pyrite FeS<sub>2</sub>, spin-paired calculation by r²SCAN+rVV10 → cell volume per atom 13.0 Å³ per atom [expt.: FeS2 (Pa-3): volume 13.24 Å³/atom (diffraction)]